DFT results

## SnGe3Si8 (P3m1, No. 156), V(Ge)^× (site 2 of 3), 36-atom supercell, elemental reference states
PBE results
remark: doubtful
formation energy: 3.2 eV

## NbWSe4 (niobium tungsten selenide) (C2/m, No. 12)
PBE results
remark: doubtful: it includes the strain energy of another functional's geometry
enthalpy of formation: -0.7 eV/atom

## 4H-SnS2 (P63mc), sheet, 2 layers
PBE+D3(BJ) results
mean distance to the closest neighbouring atom: 2.586 Å
vertical distance between the top and bottom atoms: 8.816 Å
mean spacing of neighbouring layers: 5.848 Å

## ordered Ge1.5Si1.5N4 (R3, No. 146)
PBEsol results
stiffness matrix element C13: 114.3 GPa
stiffness matrix element C33: 468.0 GPa
stiffness matrix element C44: 105.8 GPa

## wurtzite GaN (P63mc), neutral N vacancy, 36-atom cell
LDA results
remark: doubtful
total magnetization of the cell: 0.467 μ_B
largest single-site spin moment (m_max): 0.030 μ_B

## CoCu2 intermetallic (I4/mmm, No. 139), (001) surface plane, 16.9 Å thick film
RPBE results
work function: 4.4 eV

## zinc-blende CdS (F-43m), (110) surface, 6.3 Å film
LDA results
remark: doubtful: it includes the strain energy of another functional's geometry
E_surf: 0.5 J m⁻²

## ordered Si0.5Ge2.5N4 (Pm, No. 6), V(N)^× (site 5 of 8), calculated in a cell of 28 atoms
r2SCAN results
average outward displacement of the defect's nearest neighbors: -0.112 Å
maximum atomic displacement in the host lattice: 0.161 Å

## SnSi4 (R3m), Co substituting for Si (site 8 of 8), 1 in 32
PBEsol results
remark: doubtful
total magnetization of the cell: 0.111 μ_B
largest single-site spin moment (m_max): 0.077 μ_B

## RbScO2 (rubidium scandium oxide) (R-3m, No. 166), (11-20) surface plane, 9.6 Å thick film
PBE results
CBM depth below vacuum: 1.0 eV

## ordered Ga0.25Al0.75N (Pm, No. 6)
PET-OMat-S (machine-learned potential) results
enthalpy of formation: -1.2 eV/atom

## ordered Sn0.75Si0.25C (P-43m, No. 215)
LDA results
CBM effective mass: 0.47 m₀

## MgCuO2 (magnesium copper oxide) (I4_1/amd, No. 141), V(Mg)^×, 32-atom supercell, elemental reference states
LDA results
formation energy: 6.7 eV

## Au (Fm-3m), (311) surface, 12.5 Å film
EAM (force field) results
E_surf: 1.0 J m⁻²
measured: Au (fcc, Fm-3m): mean surface energy 1.4 J/m²

## ordered Ga0.8Al0.2P0.4As0.6 (R3m, No. 160), (11-20) surface plane, 3.9 Å thick film
PBE results
CBM depth below vacuum: 3.5 eV

## InGaS3 (indium gallium sulfide) (R32, No. 155)
PBE results
bulk modulus: 76 GPa

## MoCrC2 (P63/mmc)
PBEsol results
DOS within ~0.4 eV of EF: 0.376 states/eV per atom

## rutile IrO2, (110) surface plane, 12.8 Å thick film
PBE results
DOS within ~0.2 eV of EF: 0.639 states/eV per atom

## CaSb2, (010) film, about 9 Å thick, with Ba for the outermost Ca
PBE results
work function: 2.8 eV

## MnP-type PdSi (Pnma, No. 62)
MACE-MPA-0 (machine-learned potential) results
atomic volume: 15 Å^3/atom
measured: volume 14.65 Å³/atom (diffraction)

## HfTaC2 (hafnium tantalum carbide) (R-3m, No. 166), V(Ta)^×, calculated in a cell of 28 atoms
PBE results
DOS within ~0.4 eV of EF: 0.235 states/eV per atom

## GeSiCSn (R3m, No. 160)
SevenNet-0 (machine-learned potential) results
atomic volume: 19 Å^3/atom

## SiC (R-3m, No. 166), (11-20) surface plane, 7.7 Å thick film
PBE results
mean distance to the closest neighbouring atom: 1.692 Å
separation of the film's two opposite outermost atomic planes: 6.383 Å
minimum interatomic distance: 1.361 Å

## Ni3GeSi2 (Pmmn), (001) surface, 4.8 Å film
PBE results
mean distance to the closest neighbouring atom: 2.319 Å
separation of the film's two opposite outermost atomic planes: 3.006 Å
minimum interatomic distance: 2.287 Å